DFT results

According to r²SCAN, a (11-20)-oriented surface of CuAuBa2 (R3m) (11.4 Å film) has a surface formation energy of 0.53 J m-2.
According to GAM, a (110) slab of ordered Mg0.5Zn0.5Te (about 11 Å thick, with S for the outermost Te) has an electron affinity (EA) of 3.59 eV.
At the PBEsol level, a (001)-oriented surface of NiIr (I4_1/amd) (5.6 Å film) shows a density of states N(E) averaged over approximately EF ± 0.2 eV of 1.794 states/eV per atom.
According to PBEsol, Cu6Ni6AgCo2 (Fmm2) has a density of states N(E) averaged over approximately EF ± 0.4 eV of 0.992 states/eV per atom, a spin polarisation near the Fermi level of -52.04 %, a highest spin magnetic moment among all atomic sites of 1.704 Bohr magnetons and an excess enthalpy over a mechanical mixture of I4mm CoNi2Cu2 and I4mm AgNi2Cu2 of 23.99 meV atom⁻¹.
As measured, YGe (Cmcm) has a = 4.262, b = 10.694, c = 3.941 Å (powder, diffraction, on the paper's own axes). According to r²SCAN, CrB-type YGe has a unit-cell parameter a of 4.285 Å, a cell length b of 10.73 Å, a lattice parameter c of 3.954 Å, a mass density of 5.901 g/cm3, an average nearest-neighbor distance ⟨dNN⟩ of 2.828 Å and a shortest interatomic contact of 2.686 Å.
According to PBE0+SOC, In2SiS (P-4m2) has a calculated VBM–CBM gap of 1.40 eV.
At the MS1 level, a (11-20)-oriented surface of AlAuHf (P-6m2) (6.6 Å film) shows a work function φ of 4.45 eV.
At the HISS level, a (10-10)-oriented surface of MnBaP2Se8 (P-3) (5.3 Å film) (remark: doubtful) shows a total magnetic moment per atom of 0.42 μ_B/atom.
At the SevenNet-l3i5 (machine-learned potential) level, Ag3Co4Ir (P3m1) shows a shear modulus (VRH average) of 37.81 GPa, a Hill-averaged Young's modulus of 104.8 GPa, an elastic stiffness coefficient c11 of 236.9 GPa, an elastic stiffness coefficient c12 of 145.2 GPa, an elastic stiffness coefficient c13 of 107.2 GPa and an elastic stiffness coefficient c33 of 202.5 GPa.
According to PET-OMAD-S (machine-learned potential), a (110)-oriented surface of Sn6In5 (C2/m) (5.4 Å film) has a surface formation energy of 0.37 J m-2.
At the r2SCAN+D3(BJ)-ATM level, a (100)-oriented surface of AlB2N2P (I-4m2) (4.5 Å film) shows a surface formation energy of 1.98 J m-2.
At the r2SCAN+SOC level, AlAg3 (C2/m) shows a density of states N(E) averaged over approximately EF ± 0.4 eV of 0.269 states/eV per atom.
According to HSE06+D3, a 2D sheet of BiSb5SeTe8 (Cm) (2 layers) has an average nearest-neighbor distance ⟨dNN⟩ of 2.960 Å, a z_max − z_min of the atomic positions of 17.82 Å and an average spacing between neighboring layers of 10.37 Å.
According to MS2, a (001)-oriented surface of WScN3 (P2_1/m) (15.0 Å film) (remark: doubtful: it includes the strain energy of another functional's geometry) has a surface formation energy of 1.08 J m-2.
At the N12-SX level, hexagonal YH3O3 shows a calculated direct gap Eg,dir of 5.671 eV.
According to HSE06, SiP2O7 (P2_1/c) has a calculated width of the largest electronic gap close to EF of 7.531 eV and a calculated energy gap between occupied and unoccupied states of 7.531 eV.
At the HSE06+D3(BJ) level, a 2D sheet of NbZrSe4 (P2/m) (1 layer) shows a density of states N(E) averaged over approximately EF ± 0.2 eV of 0.351 states/eV per atom.
According to r2SCAN+rVV10, the (11-20) surface of CaVB4 (P6/mmm) (9.1 Å film) has a density of states N(E) averaged over approximately EF ± 0.2 eV of 0.328 states/eV per atom.
At the PBEsol level, a (10-11)-oriented surface of Zr3Hf2N4 (P-3m1) (10.9 Å film) shows a density of states N(E) averaged over approximately EF ± 0.2 eV of 0.472 states/eV per atom.
According to HSE06, a (10-10)-oriented surface of Hf4CN3 (P-3m1) (8.2 Å film) has a calculated VBM–CBM gap of 0.00 eV.
According to HSE06, neutral Cr on the W site in WTiCrN3 (P3m1) (24-atom cell) (remark: doubtful) has a M_tot per cell of 4.185 Bohr magnetons and a highest spin magnetic moment among all atomic sites of 2.563 Bohr magnetons.
At the PET-OMat-S (machine-learned potential) level, a (10-11)-oriented surface of CeLi2N2 (P-3m1) (10.7 Å film) shows a surface formation energy of 0.67 J m-2.
According to r²SCAN, the (110) surface of ZrPd5In4 (P4/mmm) (7.1 Å film) has a surface formation energy of 0.95 J m-2.
According to r²SCAN, a (101)-oriented surface of Cu4Ag5 (I4/mmm) (11.3 Å film) has a work function φ of 4.21 eV.
According to PET-OMat-S (machine-learned potential), a neutral Cu vacancy in CuIrSc2 (Fm-3m) (32-atom cell, from the pure elements) has a formation enthalpy of 0.45 eV.
At the HSEsol+SOC level, a (110)-oriented surface of IrMoZrHf (F-43m) (6.9 Å film) (remark: doubtful: it includes the strain energy of another functional's geometry) shows a surface formation energy of 2.76 J m-2.
At the HSE06 level, AgAu3Pd3 (P6_3/m) shows a density of states N(E) averaged over approximately EF ± 0.4 eV of 0.297 states/eV per atom.
According to r²SCAN, a (11-20)-oriented surface of WN2 (P6_422) (6.8 Å film) has an average nearest-neighbor distance ⟨dNN⟩ of 1.772 Å, a film thickness measured between the outermost atomic centers of 6.271 Å and a shortest interatomic contact of 1.726 Å.
According to PET-OMat-S (machine-learned potential), neutral Sn on the Si site (site 3 of 4) in ordered Sn0.0625Si0.4375Ge0.5 (Amm2) (48-atom cell, from the pure elements) has a formation enthalpy of 0.12 eV.
At the PBEsol level, a neutral Nb-on-Cu antisite in NbRh2Cu (P4/mmm) (32-atom cell) shows a density of states N(E) averaged over approximately EF ± 0.4 eV of 0.462 states/eV per atom.
According to r²SCAN, a (11-20)-oriented surface of Sc2CSe (R3m) (5.6 Å film) has a surface formation energy of 0.85 J m-2.
At the SevenNet-0 (machine-learned potential) level, Y2SrF8 (C2) shows a lowest zone-center optical phonon frequency (negative if imaginary) of 73.73 cm-1.